Computed values

hexagonal CrWN2 in P-6m2, no. 187, -1.5% biaxial strain in the (0001) plane by GGA-PBEsol -> density of states within about 0.2 eV of the Fermi energy 0.754 states/eV per atom, mean Fermi speed 3.653 10⁵ m/s, highest spin moment of any atom 0.056 Bohr magnetons, strain-induced change in total energy 10.17 meV/atom
hcp Rh, +0.8% uniaxial strain along [11-20] by GFN1-xTB (tight binding) -> lowest q = 0 optical phonon frequency ν_opt (minus sign if imaginary) 93.00 cm⁻¹
Sc2AlN3 in C2/c by PET-MAD-S 1.6 (machine-learned potential) -> atomic volume 10.4 Å^3/atom
trigonal AuGaS2 in P3m1, no. 156 by PBE+D3(BJ) -> formation enthalpy -0.13 eV per atom
orthorhombic NbOsO4 in Cmmm, no. 65, -1% uniaxial strain along [100] by MACE-MPA-0 (machine-learned potential) -> atomic volume 11.6 Å^3/atom
rhombohedral Ti3AlO6 in R3, no. 146 by GGA-PBEsol -> cell parameter a 4.991 Å, length of lattice vector c 13.66 Å, density 4.504 g/cc, average distance from each atom to its closest neighbor 1.937 Å
zinc-blende SiGe by GGA-PBE -> modulus of rigidity (Hill average) 55.32 GPa, VRH Young's modulus 133.1 GPa, energy per atom referenced to the Imm2 structure 11.51 meV/atom
Pb3Si in R3m by GGA-PBE -> atomic volume 37.2 Å^3/atom
BiTeCl, sheet by PBE+D3 (remark: doubtful) -> E_vac − E_CBM 4.14 eV
Ga3Al2N5 in Imm2 by HSE06@PBE -> calculated band gap E_g 3.92 eV [lab value: Al0.4Ga0.6N (alloy, wurtzite, P63mc): band gap = 4.22 eV (film, 295 K, optical transmission)]
orthorhombic PdAuSn8 in C222, no. 21 by rev-vdW-DF2 -> density of states within about 0.2 eV of the Fermi energy 0.418 states/eV per atom
tetragonal CuAlO2 in P4mm, no. 99 by MACE-MPA-0 (machine-learned potential) -> lowest q = 0 optical phonon frequency ν_opt (minus sign if imaginary) -262.4 cm⁻¹
monoclinic In5BN6 in Cm, no. 8 by GFN1-xTB (tight binding) -> atomic volume 15.0 Å^3/atom
cubic Na3Hg in Fm-3m, no. 225, at 3 GPa by GGA-PBEsol -> atomic volume 23.5 Å^3/atom
L12 LaSn3 in Pm-3m, +2.25% uniaxial strain along [001] by PET-MAD-S 1.6 (machine-learned potential) -> atomic volume 27.4 Å^3/atom [lab value: unstrained LaSn3 (Pm-3m): volume = 27.17 Å³/atom (diffraction)]
aragonite-type SrCO3 by LDA -> calculated minimum direct band gap 4.285 eV
monoclinic BaMgF2Cl2 in Cm, no. 8 by PBE0@PBE -> calculated band gap E_g 7.34 eV
tetragonal WS3 in P4/nmm, no. 129 by PET-OMAD-S (machine-learned potential) -> lowest q = 0 optical phonon frequency ν_opt (minus sign if imaginary) -97.41 cm⁻¹
tetragonal Fe2Co3Ni3 in P4mm, no. 99, +4.5% biaxial strain in the (110) plane by MACE-MPA-0 (machine-learned potential) -> atomic volume 12.0 Å^3/atom
tetragonal NiSi2 in I4/mcm, no. 140 by GFN1-xTB (tight binding) -> atomic volume 14.6 Å^3/atom [lab value: NiSi2 (Fm-3m): volume = 13.17 Å³/atom (diffraction)]
orthorhombic W6Mo in Fmmm, no. 69 by PET-OMat-S (machine-learned potential) -> atomic volume 16.1 Å^3/atom
BaPd2PSb in P4mm by GGA-PBEsol (remark: without LO-TO splitting) -> highest phonon wavenumber at q = 0 (without LO–TO splitting) 282 cm⁻¹
hexagonal VB2 by PET-OMat-S (machine-learned potential) (remark: without LO-TO splitting) -> highest phonon wavenumber at q = 0 (without LO–TO splitting) 912 cm⁻¹
hexagonal WSi2 in P6222, +2.4% biaxial strain in the (0001) plane, other dimensions held by SevenNet-l3i5 (machine-learned potential) (remark: without LO-TO splitting) -> highest phonon wavenumber at q = 0 (without LO–TO splitting) 337 cm⁻¹ [lab value: WSi2 (I4/mmm): highest zone-centre phonon = 450 cm⁻¹ (film, Raman scattering)]
monoclinic HfMo2SnS8 in C2/m, no. 12 by SCAN -> calculated band gap E_g 0.00 eV
wurtzite ZnSe in P63mc, -0.75% biaxial strain in the (0001) plane by PET-MAD-S 1.6 (machine-learned potential) -> atomic volume 22.5 Å^3/atom [lab value: unstrained ZnSe (P63mc): volume = 22.39 Å³/atom (diffraction)]
cubic Mg3CuO4 in Pm-3m, no. 221, -0.5% biaxial strain in the (001) plane by optB88-vdW -> density of states within about 0.2 eV of the Fermi energy 0.168 states/eV per atom
rhombohedral GaAlN2 in R-3m, no. 166, +2% biaxial strain in the (0001) plane by LDA -> atomic volume 9.0 Å^3/atom
tetragonal PbTiO3 in P4mm, +2.4% biaxial strain in the (001) plane, other dimensions held by GW (G0W0 from PBE) -> calculated band gap E_g 3.48 eV
roquesite (CuInS2), -0.75% uniaxial strain along [110] by GGA-PBEsol -> avg. transverse strain ε_T 0.255 %
orthorhombic FeSe in Cmme, no. 67 by rev-vdW-DF2 -> atomic volume 18.3 Å^3/atom [lab value: FeSe (P4/nmm): volume = 19.65 Å³/atom (293 K, diffraction)]
Ga2Ir in P4/mmm by GGA-PBE -> atomic volume 17.9 Å^3/atom [lab value: Ga2Ir (Cmcm): volume = 15.32 Å³/atom (diffraction)]